Computed values

crystal & symmetry & system & functional & remark & result & experiment \\
\hline
(010) monoclinic In5P2As2Sb surface & Cm & d_slab = 8.6 Å & HSE06 & - & electron affinity 3.74 eV & - \\
InSbSTe2 & Pm & - & r²SCAN+D3(BJ) & - & E_f -0.36 eV/atom & - \\
BaPt3 & R-3m & (10-10) surface, 3.9 Å film & HSE06 & - & theoretical VBM–CBM gap 0.00 eV & - \\
lithium azide (LiN3) & C2/m & (010) surface, d_slab = 11.5 Å & r²SCAN & - & theoretical minimum vertical band gap 4.228 eV & - \\
CsCl-type nickel monoaluminide & - & Cd-on-Ni substitution (Cd_Ni), 1/16 substitution & HSE06 & - & substitution energy 2.63 eV & - \\
NiSe2 & P-3m1 & sheet, 1 layer & r²SCAN+D3(BJ) & - & E_vac − E_VBM 5.15 eV & - \\
(11-20) delta-Al3Ni2 surface & P-3m1 & d_slab = 6.0 Å & EAM (force field) & - & γ_surf 1.60 J/m2 & - \\
tetragonal Pb8S2TeSe5 & I4/mmm & - & MACE-MPA-0 (machine-learned potential) & - & maximum phonon frequency at Γ (simulation cell) 203.8 cm-1; mixing enthalpy with respect to P4/mmm Pb4STe3 and P4/mmm Pb4SSe3 7.041 meV atom⁻¹ & - \\
trigonal Ti2Si2MoC5 & P3m1 & Mg-on-Ti substitution (Mg_Ti) (site 1 of 2), 1/8 substitution & r²SCAN & - & substitution energy 2.28 eV & - \\
Nb2GaC & R-3m & (11-20) surface, 6.2 Å film & r²SCAN & - & γ_surf 2.42 J/m2 & - \\
zinc-blende boron phosphide & F-43m & Pt-on-B substitution (Pt_B), 1/27 substitution & PBEsol & doubtful & total spin magnetic moment of the cell 0.116 μ_B; max. atomic spin moment m_s 0.016 μ_B & - \\
(11-20) hexagonal ordered Ba0.5Ca0.5S surface & P6_3/mmc & d_slab = 4.2 Å & HSE06 & - & electron affinity 1.42 eV & - \\
NiAs-type scandium monotelluride & P6_3/mmc & Mg-on-Sc substitution (Mg_Sc), doped with 25% magnesium & SCAN & - & DOS within ~0.4 eV of E_F 0.635 states/eV per atom & - \\
tetragonal Sr2MnAsO6 & I4/m & neutral vacant O site (Va_O) (site 1 of 2), 40-atom supercell & PBEsol & - & average outward displacement of the defect's nearest neighbors 0.070 angstrom; largest host-atom relaxation distance 0.230 angstrom & - \\
Zr2TiPdTe8 & - & neutral Ti antisite on the Zr site (Ti_Zr) (site 2 of 2) in a sheet, 36-atom supercell & r²SCAN & - & WF 4.90 eV & - \\
cubic Zr3Sn & Pm-3m & - & PET-MAD-S 1.6 (machine-learned potential) & - & mean atomic volume 22.0 Å3/atom & Zr3Sn (Pm-3n): volume = 22.31 Å³/atom (diffraction) \\